{"compound": "NaSrGaF6", "space_group": "P312", "system": "O substituting for F, 16.7% O", "method": "HSE06 hybrid DFT", "theoretical largest energy gap near the Fermi level [eV]": 3.931, "theoretical HOMO-LUMO energy gap ΔE_HL [eV]": 3.931, "total spin moment per cell [Bohr magnetons]": 1, "maximum local spin moment [Bohr magnetons]": 0.844}
{"compound": "PtFr₂H₂", "space_group": "I4/mmm", "method": "TASK", "theoretical largest energy gap near the Fermi level [eV]": 2.536, "theoretical HOMO-LUMO energy gap ΔE_HL [eV]": 2.536}
{"compound": "Li3NbO4", "space_group": "I-43m", "method": "HSEsol", "theoretical largest energy gap near the Fermi level [eV]": 5.465, "theoretical HOMO-LUMO energy gap ΔE_HL [eV]": 5.465}
{"compound": "alpha-Ga₄GeO₈", "system": "Cd_Ga defect (6-fold site), 1 in 8", "method": "HSE06 hybrid DFT", "remark": "doubtful: a hybrid seldom loses a moment, so this one has probably kept a false state from its start", "theoretical largest energy gap near the Fermi level [eV]": 3.340, "theoretical HOMO-LUMO energy gap ΔE_HL [eV]": 0.000, "total spin moment per cell [Bohr magnetons]": 0.000, "maximum local spin moment [Bohr magnetons]": 0.002}
{"compound": "keatite (SiO2)", "space_group": "P43212", "system": "neutral O vacancy (site 3 of 3), 36-atom cell", "method": "r2SCAN+D3(BJ)-ATM", "theoretical largest energy gap near the Fermi level [eV]": 5.918, "theoretical HOMO-LUMO energy gap ΔE_HL [eV]": 5.918, "experimental value": "undoped SiO2 (quartz, P3121): band gap 9.0 eV (approximate)"}
{"compound": "ordered Hg₀.₂₅Zn₀.₇₅S₀.₇₅Te₀.₂₅", "space_group": "P3m1", "system": "Se_Te defect, 1 in 4", "method": "HSE06 hybrid DFT", "theoretical largest energy gap near the Fermi level [eV]": 0.981, "theoretical HOMO-LUMO energy gap ΔE_HL [eV]": 0.981}
{"compound": "FeSeS", "space_group": "P213", "method": "HSE12s", "theoretical largest energy gap near the Fermi level [eV]": 2.341, "theoretical HOMO-LUMO energy gap ΔE_HL [eV]": 2.341}
{"compound": "ordered WS₁.₅Te₀.₅", "system": "Bi_W defect (next to 5 S and 1 Te) in a sheet, 1 in 12", "method": "HISS", "theoretical largest energy gap near the Fermi level [eV]": 0.836, "theoretical HOMO-LUMO energy gap ΔE_HL [eV]": 0.836, "total spin moment per cell [Bohr magnetons]": 1, "maximum local spin moment [Bohr magnetons]": 0.358}
{"compound": "TiGeO₄", "space_group": "P2₁2₁2", "system": "neutral Ti_Ge defect, 24-atom cell", "method": "DD-RSH-CAM", "theoretical largest energy gap near the Fermi level [eV]": 5.023, "theoretical HOMO-LUMO energy gap ΔE_HL [eV]": 5.023}
{"compound": "Sr2ScSbO6", "space_group": "I4/m", "system": "Lu substituting for Sr, 1 in 8", "method": "vdW-DF-cx", "theoretical largest energy gap near the Fermi level [eV]": 3.492, "theoretical HOMO-LUMO energy gap ΔE_HL [eV]": 0.000}
{"compound": "ThCs₂Br₅I", "space_group": "I4mm", "system": "Ba_Cs defect, 1 in 8", "method": "r2SCAN meta-GGA", "theoretical largest energy gap near the Fermi level [eV]": 3.764, "theoretical HOMO-LUMO energy gap ΔE_HL [eV]": 0.260}
{"compound": "Ag₂MgGeS₄", "space_group": "Pmn2₁", "system": "Si_Ge defect, 1 in 4", "method": "r2SCAN meta-GGA", "theoretical largest energy gap near the Fermi level [eV]": 1.666, "theoretical HOMO-LUMO energy gap ΔE_HL [eV]": 1.666}
{"compound": "ordered In₀.₂₅Ga₀.₅Al₀.₂₅As", "space_group": "I-4", "system": "neutral Inᵢ defect, 40-atom cell", "method": "r2SCAN meta-GGA", "theoretical largest energy gap near the Fermi level [eV]": 0.782, "theoretical HOMO-LUMO energy gap ΔE_HL [eV]": 0.000}
{"compound": "Ag3NbSe2Te2", "space_group": "Cmm2", "system": "neutral Nb interstitial, 32-atom cell", "method": "HISS", "theoretical largest energy gap near the Fermi level [eV]": 1.271, "theoretical HOMO-LUMO energy gap ΔE_HL [eV]": 1.271, "total spin moment per cell [Bohr magnetons]": 1, "maximum local spin moment [Bohr magnetons]": 0.858}
{"compound": "UCs₂O₄", "space_group": "Cmmm", "system": "neutral V_U defect, 28-atom cell", "method": "SCAN+rVV10", "remark": "doubtful", "theoretical largest energy gap near the Fermi level [eV]": 1.363}
{"compound": "RbIO3", "space_group": "Pmn21", "system": "F substituting for O (2-fold site), 1 in 24", "method": "HSE06 hybrid DFT", "theoretical largest energy gap near the Fermi level [eV]": 1.844, "theoretical HOMO-LUMO energy gap ΔE_HL [eV]": 1.844, "total spin moment per cell [Bohr magnetons]": 1, "maximum local spin moment [Bohr magnetons]": 0.161, "experimental value": "undoped RbIO3 (R3m): band gap 4.0 eV (powder)"}
{"compound": "AsS₂", "space_group": "P2₁", "system": "Te_S defect (site 6 of 8), 6.25% Te", "method": "rVV10", "theoretical largest energy gap near the Fermi level [eV]": 0.931, "theoretical HOMO-LUMO energy gap ΔE_HL [eV]": 0.931}
{"compound": "Al₄Ga₂P₅Se", "space_group": "Cm", "system": "close pair", "method": "r2SCAN meta-GGA", "theoretical largest energy gap near the Fermi level [eV]": 1.594, "theoretical HOMO-LUMO energy gap ΔE_HL [eV]": 0.000}
{"compound": "Zn8SSeTe6", "space_group": "Pmm2", "method": "DD-r2SCANH", "theoretical largest energy gap near the Fermi level [eV]": 2.250, "theoretical HOMO-LUMO energy gap ΔE_HL [eV]": 2.250}
{"compound": "stannite HgCu₂SiTe₄", "method": "HSE06 hybrid DFT", "theoretical largest energy gap near the Fermi level [eV]": 0.939, "theoretical HOMO-LUMO energy gap ΔE_HL [eV]": 0.939}
{"compound": "RbTlS2O8", "space_group": "R32", "system": "Te substituting for S, 1 in 8", "method": "HSE06 hybrid DFT", "theoretical largest energy gap near the Fermi level [eV]": 3.647, "theoretical HOMO-LUMO energy gap ΔE_HL [eV]": 3.647}
{"compound": "Zn₃Mg₄O₇", "space_group": "R3", "system": "neutral V_O defect (site 1 of 3), 28-atom cell", "method": "DSH", "theoretical largest energy gap near the Fermi level [eV]": 4.479, "theoretical HOMO-LUMO energy gap ΔE_HL [eV]": 4.479}
{"compound": "Na5CuO2Te", "space_group": "P4/mmm", "system": "Sb substituting for Te, 1 in 4", "method": "r2SCANh", "theoretical largest energy gap near the Fermi level [eV]": 1.508, "theoretical HOMO-LUMO energy gap ΔE_HL [eV]": 0.000, "total spin moment per cell [Bohr magnetons]": 1, "maximum local spin moment [Bohr magnetons]": 0.508}
{"compound": "ordered Ga₀.₆₂₅Al₀.₃₇₅Sb", "space_group": "Amm2", "method": "r2SCAN0", "theoretical largest energy gap near the Fermi level [eV]": 1.953, "theoretical HOMO-LUMO energy gap ΔE_HL [eV]": 1.953}